CsRbAu2O4 in Amm2 (at 2 GPa) was studied in HSE06 hybrid DFT, where its mean atomic volume equals 21.6 Å³/atom.
Within r2SCAN meta-GGA, Hg2Zn3Se4Te in R3m (at 2 GPa) is found to have a mean atomic volume of 25.7 Å³/atom.
AlSiO$_{3}$ in P-31m was studied in GGA-PBEsol, where its mean atomic volume equals 11.4 Å³/atom.
In the lab, unstrained CaGe2O5 (P1) shows a volume of 11.28 Å³/atom (diffraction). titanite-type CaGe$_{2}$O$_{5}$ in C2/c (under uniaxial strain of -3% in the [010] direction) was studied in r2SCAN+D3(BJ), where its mean atomic volume equals 11.1 Å³/atom.